Simulation summary

HSEsol predicts that tetragonal spinel LiZnNbO4 has a static relative permittivity of 15.3. In the lab, LiZnNbO4 (P4322) shows a static permittivity of 14.6 (powder, microwave resonance at 8.7 GHz).
BEEF-vdW gives chalcopyrite CdGeAs2 [#122] an aggregate shear modulus of 25.7 GPa, an aggregate Young's modulus of 65.6 GPa, an isotropic Poisson ratio ν of 0.275, an elastic stiffness c11 of 74.4 GPa, an elastic stiffness c12 of 36.1 GPa and an elastic stiffness c13 of 37.9 GPa. In the lab, CdGeAs2 (I-42d) shows a shear modulus of 28 GPa, a Young's modulus of 74 GPa, a Poisson's ratio of 0.32, a C11 of 94.5 GPa (tetragonal, single crystal, 298 K), a C12 of 59.6 GPa (tetragonal, single crystal, 298 K) and a C13 of 59.6 GPa (single crystal).
B3LYP gives cubic BaF2 [Fm-3m] (remark: without LO-TO splitting) a highest-frequency Γ mode without LO–TO splitting of 234 1/cm. In experiments on it, the highest zone-centre phonon is 240.9 cm⁻¹ (fluorite, single crystal, 300 K, Raman spectroscopy).
revPBE predicts that half-Heusler TiCoSn has a heat of formation of -0.29 eV atom⁻¹.
SCAN gives LaPO4 [P21/c] a cell length a of 6.491 Å, a lattice constant b of 7.082 Å, a c lattice constant of 8.281 Å and a lattice angle β of 126.39 deg. In the lab, it shows a = 6.839, b = 7.075, c = 6.508 Å (monazite, P21/n setting, powder XRD, on the paper's own axes).
TASK gives pyrite-type PtAs2 (r2SCAN-optimized structure) a calculated smallest direct gap of 1.24 eV.
r2SCAN+rVV10 predicts that rutile-type FeF2 has a volume per atom of 11.9 Å^3/atom. In the lab, it shows a volume of 12.16 Å³/atom (diffraction).
optB88-vdW predicts that pyrope (Mg3Al2Si3O12) (remark: without LO-TO splitting) has a highest-frequency Γ mode without LO–TO splitting of 1029 1/cm.
optB86b-vdW predicts that CrCl2 [Pnnm] has a heat of formation of -1.11 eV atom⁻¹. When it is measured, the formation enthalpy is -395.4 kJ/mol (orthorhombic, 298 K).
revTPSS gives cubic Cs2AgInCl6 a cell length a of 10.540 Å. Measurements on it find a = 10.481 Å (cubic double perovskite (elpasolite), powder XRD).
r2SCAN+rVV10 with independent particles and HSE06's gap, where absorption reaches 1 per μm predicts that defect stannite HgIn2Te4 (lattice parameters and atomic positions from r2SCAN+rVV10) has a calculated opt. band gap of 1.28 eV. Experimentally, it has a band gap of 0.9 eV (defect stannite, single crystal, 300 K, direct, E perpendicular to c, electroreflectance).
optB86b-vdW gives rock-salt HfC [Fm-3m] an aggregate shear modulus of 188 GPa, an aggregate Young's modulus of 450 GPa, an isotropic Poisson ratio ν of 0.199, an elastic stiffness c11 of 536 GPa, an elastic stiffness c12 of 105 GPa and an elastic stiffness c13 of 105 GPa. Measurements on it find a shear modulus of 182 GPa (NaCl type, 298 K, sample density 11.94 g/cm3, not fully dense), a Young's modulus of 400 GPa (293 K), a Poisson's ratio of 0.18 (298 K), a C11 of 500 GPa (B1 NaCl, 298 K) and a C12 of 114 GPa (B1 NaCl, 298 K).
DFT (r2SCAN) gives RbCu2VS4 [Ama2] a cell length a of 7.404 Å, a lattice constant b of 18.397 Å and a c lattice constant of 5.391 Å. Measurements on RbCu2VS4 (Ama2) find a = 7.382, b = 18.187, c = 5.413 Å (293 K, diffraction, on the paper's own axes).
revTPSS predicts that hexagonal ReB2 has a volume per atom of 9.0 Å^3/atom. In experiments on it, the volume is 9.08 Å³/atom (diffraction).
LAK predicts that cubic Mg2Si has a Γ-point TO mode frequency of 294 1/cm. Experimentally, Mg2Si (Fm-3m) has a zone-centre TO phonon of 271 cm⁻¹ (300 K, dispersive Fourier reflection spectroscopy).
r2SCAN0 predicts that NiSO4 [#63] has a calculated band gap Eg of 6.94 eV.
HSE06+D3 gives KVO3 [#57] a high-frequency dielectric constant ε∞ of 3.03.
r2SCAN0 predicts that AsSeI [#14] has a heat of formation of -0.19 eV atom⁻¹.
B3LYP gives cubic SrF2 [Fm-3m] a volume per atom of 16.7 Å^3/atom. Experiment gives it a volume of 16.26 Å³/atom (diffraction).
DFT-PBE gives Heusler Ni2HfAl [Fm-3m] a volume per atom of 14.2 Å^3/atom.
revPBE predicts that rock-salt BaS [Fm-3m] has a volume per atom of 34.2 Å^3/atom. In the lab, it shows a volume of 32.58 Å³/atom (diffraction).
DFT (LDA) predicts that Gd(NO3)(OH)2 [#4] has a heat of formation of -1.85 eV atom⁻¹.
rVV10 predicts that alpha-Zr has a cell length a of 3.247 Å and a c lattice constant of 5.197 Å. Experimentally, it has a = 3.23, c = 5.14 Å (α).
B3LYP gives ErFeO3 [Pnma] a heat of formation of -2.87 eV atom⁻¹. When it is measured, the formation enthalpy is -1397 kJ/mol (compiled experimental thermochemistry).